{"compound": "Nb4V2Mo3", "space_group": "P-3m1", "system": "(11-20) surface, 9.0 Å film", "method": "TM", "remark": "doubtful: it includes the strain energy of another functional's geometry", "specific surface energy [J m⁻²]": 2.86}
{"compound": "Sc5CO5", "space_group": "C2/m", "system": "(100) surface, 14.2 Å film", "method": "r2SCAN", "theoretical E_gap [eV]": 0.00}
{"compound": "CsLiCu2Br4", "space_group": "I222", "method": "HSE06", "theoretical largest E_g near the Fermi energy [eV]": 3.719, "theoretical occupied-unoccupied gap [eV]": 3.719}
{"compound": "FePd2Ni7", "space_group": "P2/m", "system": "Cu incorporated on the Pd sublattice (Cu_Pd), 1 out of 6", "method": "HSE06", "density of states within about 0.4 eV of the Fermi energy [states/eV per atom]": 0.315, "degree of spin polarisation around E_F [%]": -31.35, "highest spin moment of any atom [Bohr magnetons]": 3.420}
{"compound": "MgCuSnS4", "space_group": "Imma", "system": "neutral S-site vacancy (V_S) (next to 1 Cu, 2 Mg and 1 Sn), 28-atom supercell, referenced to the pure elements", "method": "MACE-MPA-0 (machine-learned potential)", "formation energy E_f [eV]": -0.16}
{"compound": "SrNb2O6", "space_group": "Pbam", "method": "HSE06", "theoretical E_gap [eV]": 4.12, "experiment": "SrNb2O6 (P21/c): band gap 4.18 eV (powder, UV-vis diffuse reflectance absorption edge)"}
{"compound": "LaAg2Al2", "space_group": "P4/nmm", "system": "neutral Al-site vacancy (V_Al) (5-fold site), 40-atom supercell, referenced to the pure elements", "method": "r²SCAN+SOC", "formation energy E_f [eV]": 1.50}
{"compound": "ScAl2Si2", "space_group": "P-3m1", "system": "Mn incorporated on the Sc sublattice (Mn_Sc), 7.14% Mn-doped", "method": "BEEF-vdW", "remark": "doubtful: the k-mesh, or the interpolation on it, may be too coarse", "density of states within about 0.4 eV of the Fermi energy [states/eV per atom]": 0.357}
{"compound": "ordered Hf0.5Ti0.5S2", "space_group": "C2/m", "method": "HSE06+D3", "volume [Å³ per atom]": 21.0}
{"compound": "ScTeI", "system": "sheet", "method": "r²SCAN+rVV10", "ionization energy [eV]": 5.54}
{"compound": "Zr4PtGa3", "space_group": "P4/mmm", "method": "SevenNet-l3i5 (machine-learned potential)", "remark": "doubtful: it relaxed to a cell whose proportions differ from the given one's by over 8%", "volume [Å³ per atom]": 18.9}
{"compound": "Ga8Te3Se3S2", "space_group": "Cm", "system": "Cd substituting for Ga (site 4 of 8), 1 in 16", "method": "LDA", "remark": "doubtful: it includes the strain energy of another functional's geometry", "energy of substitution [eV]": 0.66}